Computed values

crystal  symmetry  theory  result  experimental value
Y3Cu2Al9  Immm, No. 71  r²SCAN  bulk modulus 89 GPa  -
C3H14FGe2InN2O7  P-1  r²SCAN+rVV10  volume 9 Å³/atom  volume = 9.74 Å³/atom (293 K, diffraction)